| crystal | space group | case | functional | remark | result | experimental value |
|---|---|---|---|---|---|---|
| tungsten carbide | P-6m2 | WC-type, uniaxial tension along [2-1-10], other stress components relaxed | r2SCAN | - | d(W–C) of the most stretched bond at tensile strain ε = 0% 2.199 Å; d(W–C) of the most stretched bond at tensile strain ε = 1% 2.205 Å; d(W–C) of the most stretched bond at tensile strain ε = 2.5% 2.215 Å; d(W–C) of the most stretched bond at tensile strain ε = 5% 2.231 Å; d(W–C) of the most stretched bond at tensile strain ε = 7.5% 2.250 Å; d(W–C) of the most stretched bond at tensile strain ε = 10% 2.270 Å | - |
| germanium | Fd-3m | uniaxial strain ⊥ (110), zero transverse strain | HSE06 on r2SCAN geometries | on a coarse k-mesh that may miss the band edges | Eg at σ_max(r2SCAN) 0.00 eV | - |
| Mo(CH2CHCH2)Cp adsorbed on Mo(111) | - | - | rev-vdW-DF2 | this method missed its lab check | formation energy with Mo(s), CH4(g) and H2(g) as reference states 5.45 eV | - |
| N substituting for O in free-standing monolayer SnO | - | - | HSE06 | such sites, shapes and spins missed their lab check | net spin polarization N_↑ − N_↓ in the +1 charge state 0.0 Bohr magnetons; shortest N–Sn bond length, charge state +1 1.99 Å; net Bader charge of N in the +1 charge state -1.55 e; net spin polarization N_↑ − N_↓ in the 0 charge state 1 Bohr magnetons; shortest N–Sn bond length, charge state 0 2.13 Å; net Bader charge of N in the 0 charge state -1.53 e | - |
| tantalum trialuminide | I4/mmm | tantalum interstitial, near-⟨001⟩ Ta-Al split interstitial on the Al site, D0_22 phase | r2SCAN | - | relaxation volume in a 108-site supercell 31.1 Å³ | - |
| initially clean amorphous InGaZnO4 with 6.0 O atoms per nm² each replaced by 2 F | - | removal of one surface atom as InF3(g), in-plane supercell area: 1.16 nm2 | rev-vdW-DF2//r2SCAN+rVV10 | not checked against measurements; an upper bound; one patch of a glass that a learned potential made | removal energy of the most easily removed site found, with surface species providing any ligands 4.68 eV | - |
| amorphous mixed oxide of indium, gallium and zinc in the atomic proportions 5:1:6 | - | In atom (with a share of the trapped electrons; neighbours O at 2.18, 2.25 and 2.27 Å; nearest metal Zn at 2.56 Å; 3.16 Å from the defect) at an O vacancy holding one H (charge -1; as H on metal; the missing O was bonded to 2 In and 2 Zn; nearest metals Zn at 1.9 Å, In at 2.1 Å, In at 2.1 Å, Zn at 2.5 Å and In at 3.2 Å) | r2SCAN ΔSCF | not checked against measurements; a learned potential made the glass; it may ionize in a larger cell; metals trap two of the electrons, and in HSE06 such forms are almost never as stable as charge +1; without the cell's charged background, about 0.2 eV higher per unit of positive charge | In 3d core-level binding energy shift relative to the In average in the defect-free film -0.39 eV | - |
| Ru(0001) + (2×2)-O_hcp at θ = 1/4 | - | reaction SiMe3(NMe2) → C5H14NSi* + H* (by C-H scission, on the surface's metal atoms; SiMe3(NMe2) = (dimethylamino)trimethylsilane), A = 1.01 nm², P = 10 Pa | transition-state theory on rev-vdW-DF2//r2SCAN+rVV10 | this method missed its lab check on sticking probabilities; assumes that the H is carried off | lg(r_net / s⁻¹) per site, competing pathways excluded, T = 150 °C 4.4; lg(r_net / s⁻¹) per site, competing pathways excluded, T = 250 °C 4.3; lg(r_net / s⁻¹) per site, competing pathways excluded, T = 350 °C 3.9; lg(r_net / s⁻¹) per site, competing pathways excluded, T = 450 °C 3.4 | - |
| bare Co(0001) | - | reaction MoO2Cl2 → MoOCl2* + O* at a full inhibitor layer of (dimethylamino)trimethylsilane (bound by SiMe3(NMe2) → SiC5H14N* + ½ H2; 2.0 per nm²), less one molecule per cell,, 1.47 nm² cell | rev-vdW-DF2//r2SCAN+rVV10 | not checked against measurements | apparent barrier (transition state vs. separated reactants) -1.95 eV; activation barrier relative to the adsorbed state 0.53 eV; ETS(inhibited) − ETS(uninhibited), each at its best site -0.49 eV; reaction energy from the separated reactants to the adsorbed products -1.98 eV | - |
| Al(acac)Cl2 adsorbed on Al/Sc-terminated Al3Sc(111) | - | acac: acetylacetonate | r2SCAN+rVV10//rev-vdW-DF2 | the same calculation in rev-vdW-DF2 missed its lab check on binding energies | ΔG of adsorption at 200 °C and a pressure of 10 Pa, harmonic adsorbate model -0.45 eV; ΔG of adsorption at 300 °C and a pressure of 10 Pa, harmonic adsorbate model -0.14 eV; ΔG of adsorption at 400 °C and a pressure of 10 Pa, harmonic adsorbate model 0.16 eV | - |
| gaseous trihydrido(trimethylamine)aluminium (AlH3(NMe3)) | - | C atom (bonded to 3 H and N; one of 3 alike), isolated molecule | r2SCAN on r2SCAN+rVV10 geometries | - | Bader effective charge of carbon in the ground state 0.40 e; Bader charge on C in the core-hole state, including the charge of the hole -0.80 e | - |
| decomposition of adsorbed Rh(C2H5)F5 to adsorbed RhF5 and adsorbed C2H5 on the Rh(111) surface | - | - | optB88-vdW//rev-vdW-DF2 | this method puts whole depositions too far uphill | ΔEr (each adsorbed species calculated separately) -0.34 eV | - |
| initially clean Si(111)-(2×2) adatom–rest-atom surface after adsorption of 11.7 H atoms per nm² | - | in-plane supercell area: 1.53 nm2 | r2SCAN+rVV10 | a rebuilt layer, which a real surface needn't reach | mean net atomic charge (Bader) of added H with 1 Si neighbors -0.67 e; r(H-Si), average bond length for added H atoms bonded to 1 Si 1.491 Å | - |
| reaction Al(CH3)2Cl(g) + SiH3N(CH3)2(g) → Al(N(CH3)2)(CH3)2(g) + SiH3Cl(g) (ligand exchange) | - | - | collision-limit rate theory on ωB97M-V//ωB97X-D3(BJ) | not checked against measurements; no saddle was found, and the real rate may be far lower | upper-bound log₁₀[k∞(100 °C)/(cm³ molec⁻¹ s⁻¹)] -15.6; upper-bound log₁₀[k∞(200 °C)/(cm³ molec⁻¹ s⁻¹)] -14.5; upper-bound log₁₀[k∞(300 °C)/(cm³ molec⁻¹ s⁻¹)] -13.8; upper-bound log₁₀[k∞(400 °C)/(cm³ molec⁻¹ s⁻¹)] -13.3 | - |
| SiO2 on Si3N4 | - | N atom (bonded to 3 Si at 1.71 to 1.77 Å; 1.7 Å from the defect's centre; 5.0 Å into the amorphous Si3N4 from the interface) at a Si dangling bond (backed by three N) (charge +1; 6.4 Å into the amorphous Si3N4 from the interface) in a stack | r2SCAN ΔSCF on HSE06 geometries | atoms' shifts narrowly missed their lab check; one small model of the interface | N 1s core-level shift (CLS) referenced to the same atom in the defect-free cell 0.84 eV | - |
| α-cristobalite SiO2(101) surface with 4.9 single silanol groups per nm² | - | intact adsorbed CH2, at a coverage of 0.61/nm² | r2SCAN on r2SCAN+rVV10 geometries | at best metastable, as a reacted form is lower | ΔVL on adsorption with respect to the adsorbate-free substrate -0.20 eV | - |
| clean (100)-oriented TiN surface | - | reaction RuCp2 → C10H9Ru* + H* (by C-H scission, on the surface's metal atoms; RuCp2 = bis(cyclopentadienyl)ruthenium) at a full inhibitor layer of aniline (bound by aniline → C6H6N* + ½ H2; 4.5 per nm²), less one molecule per cell,, 1.78 nm² periodic slab model | optB88-vdW//r2SCAN+rVV10 | not checked against measurements; other bonds change too | reaction energy from the separated reactants to the adsorbed products -0.38 eV | - |
| amorphous Ga-Zn-O with Ga:Zn = 1:5 | - | O atom (bonded to 1 Ga and 2 Zn; 3.18 Å from the defect) at an O vacancy holding one H (charge -1; as H on metal; the missing O was bonded to 1 Ga and 3 Zn; nearest metals Zn at 1.4 Å, Zn at 1.9 Å, Zn at 2.0 Å, Ga at 2.3 Å and Zn at 3.3 Å) | HSE06 on r2SCAN geometries | such values missed their lab check; a learned potential made the glass; it may ionize in a larger cell; metals trap two of the electrons, and in HSE06 such forms are almost never as stable as charge +1 | ¹⁷O quadrupolar coupling constant C_Q 5.66 MHz | - |
| reaction of adsorbed Al(C2H5)3Cl with adsorbed Ti(CH3)Cl2 to give adsorbed Al(C2H5)2Cl and adsorbed Ti(C2H5)(CH3)Cl2 on Al-terminated γ-TiAl(110) | - | - | rev-vdW-DF2 | - | TS Al···C distance (bond cleavage) 2.51 Å; C-Ti bond length in the transition state (forming bond) 2.31 Å; ν_imag of the transition state (magnitude, slab frozen) 27 cm^-1; net Bader charge of the adsorbate at the transition state -1.70 e; ΔE_ZPE‡ for the forward reaction 0.04 eV | - |
| calcium-doped HfO2, monoclinic P21/c polymorph, 6.25% cation-site substitution, 3.12% of O sites vacant as compensation | - | epitaxially strained to the (001) plane of the polar phase at -2% biaxial strain, in its own lowest-energy orientation, single Hf30Ca2O62 SQS | PBEsol | not checked against measurements | smallest pseudocubic lattice constant 4.921 Å; pseudocubic lattice parameter bpc, with apc ≤ bpc ≤ cpc 5.133 Å; long-axis lattice parameter of the pseudocubic cell 5.374 Å | - |
| hydroxylated β-Ga2O3(010) slab carrying 5.8 bridging and 5.8 terminal OH groups per square nanometer | - | band of the bend of OH bonded to two Ga (mixed with the bend of OH bonded to Ga; the 4th highest in wavenumber of 6 such; 2 modes per cell), slab model with a cell area of 1.4 nm² | r2SCAN+rVV10 | such values missed their lab check in r2SCAN+rVV10; noisy force constants | lowest harmonic frequency in the band 1028 cm^-1; ω_harm (highest mode of the band) 1034 cm^-1 | - |
| wurtzite CoO(0001) with 5.7 bridging OH per nm² (a model of cobalt's native oxide) | - | bis(ethylcyclopentadienyl)ruthenium adsorbed on a full inhibitor layer of acetylacetone (enol) (bound by Hacac + OH* → C5H7O2* + H2O; 2.8 per nm²), less one molecule per cell,, 1.40 nm² cell | r2SCAN+rVV10 | not checked against measurements | E_ads of the molecule (negative = bound) -0.88 eV | - |
| gas-phase reaction PH2Me → PH + CH4 | - | - | PBE0-D3(BJ) | - | imaginary frequency of the transition state (absolute value) 607 cm^-1; P···H separation in the TS structure for the bond undergoing scission 1.716 Å; P···C separation in the TS structure for the bond undergoing scission 2.473 Å; forming C-H bond length in the transition state 1.174 Å | - |
| cubic NiP2 | Pa-3 | - | rev-vdW-DF2 | - | volume 13.6 Å3/atom | NiP2 (C2/c): volume = 14.50 Å³/atom (diffraction) |
| reaction Rh(acac)* → Rh* + acac* on Si-terminated MnP-type RhSi(011) (axes b < a < c) | - | acac: acetylacetonate | harmonic transition-state theory on r2SCAN+rVV10//rev-vdW-DF2 | the same calculation in rev-vdW-DF2 missed its lab check on barriers; the saddle is mainly another motion than the bond's breaking | log10(k1/s⁻¹), forward step, T = 200 °C 0.0; log10(k1/s⁻¹), forward step, T = 300 °C 2.4; log10(k1/s⁻¹), forward step, T = 400 °C 4.1; log10 of the site-normalized backward rate constant in s⁻¹ at unit coverages, 300 °C 10.6 | - |
| rutile-based superlattice of TiO2 and GeO2 layered parallel to the (001) plane | - | Amm2 phase at zero stress, repeating sequence of 3 and 1 cation layers, undistorted rutile axes chosen with a ≤ b | LDA | not checked against measurements | unit cell parameter a 4.510 Å; length of lattice vector b 4.510 Å; c lattice parameter 2.915 Å; cell volume per formula unit 29.66 Å³; greatest deviation of any interaxial angle from 90° 0.3 degrees | - |
| parallel-oriented WSe2 bilayer during a lateral shift of its top layer from AbA BcB to AbA CaC stacking | - | compressed along the stacking direction at 1 GPa, stacking written bottom first, anions in caps | rev-vdW-DF2 | the same calculation in r2SCAN+rVV10 missed its lab check; sensitive to the choice of valence shells | width of a shear domain wall in the Frenkel–Kontorova model 3.44 nm | - |
| Ni(Me-AMD)2/SiH2I2 thermal ALD process for NiSi2 on Si-terminated NiSi2(111) | - | doses: 10 Pa for 2 s then 100 Pa for 10 s, with 5 s purges, Me-amd: N,N'-dimethylacetamidinate | a mean-field microkinetic model on RPBE//rev-vdW-DF2 (worse than guessing on published processes) | this model missed its lab check; growth from the precursor alone may be false; the precursor already loosens a ligand as it lands; the model has no sink for the precursor's carbon, so any that stays limits growth; saturation is unsure, as dense layers rebuild the surface; no growth of NiSi2, with solid Si3N4 favoured; that may be false, as this functional puts deposition too far uphill | net Ni deposition per ALD cycle at 100 °C 0.00 atoms/nm²; net Si deposition per ALD cycle at 100 °C 0.00 atoms/nm² | - |
| hydroxylated monoclinic ZrO2(-111), with 4.5 bridging OH per nm², carrying the product of O-H* + Ru(tmm)(CO)3 → O-Ru(CO)3(tmm·H)* | - | reaction Ru(CO)3(tmm·H)* + H2 → Ru(CO)2(tmm·H)(H2)* + CO, A = 1.33 nm², P = 10 Pa | transition-state theory on optB88-vdW//r2SCAN+rVV10 | not checked against measurements; a lower path may exist; the ligand could probably leave far faster unaided | lg(r_net / s⁻¹) per site, competing pathways excluded, T = 150 °C -7.0; lg(r_net / s⁻¹) per site, competing pathways excluded, T = 250 °C -4.5; lg(r_net / s⁻¹) per site, competing pathways excluded, T = 350 °C -2.8; lg(r_net / s⁻¹) per site, competing pathways excluded, T = 450 °C -1.7 | - |
| pair of neutral Ni and Te atoms in vacuum | - | lowest electronic state found, relative to the separated-atom limit | scalar-relativistic PBE0 | not checked against measurements | pair potential V(r) at r = 1.3 Å 37.78 eV; pair potential V(r) at r = 1.4 Å 22.92 eV; pair potential V(r) at r = 1.5 Å 13.38 eV; pair potential V(r) at r = 1.6 Å 7.215 eV; pair potential V(r) at r = 1.8 Å 0.684 eV; pair potential V(r) at r = 2 Å -1.830 eV | - |
| gas-phase reaction NbCl4(OtBu) → NbCl4 + OtBu | - | - | ωB97M-V//PBE0-D3(BJ) | not checked against measurements | bond dissociation enthalpy at 298 K 322.3 kJ/mol; Gibbs energy change on reaction at 298 K and 1 bar 268 kJ/mol; Gibbs energy change on reaction at 500 K and 1 bar 229 kJ/mol; Gibbs energy change on reaction at 700 K and 1 bar 191 kJ/mol | - |
| wurtzite GaN | P63mc | interstitial Fe, charge +1, spin 3/2, about C3v symmetry, nucleus: N with 4 Ga at 1.94 to 2.09 Å and 1 Fe at 2.11 Å, 2.11 Å from the atom with the most spin, mean of 3 alike | r2SCAN on HSE06 geometries | - | CQ(¹⁴N) 0.47 MHz; integrated spin magnetization in the atom's Voronoi volume 0.040 electrons | - |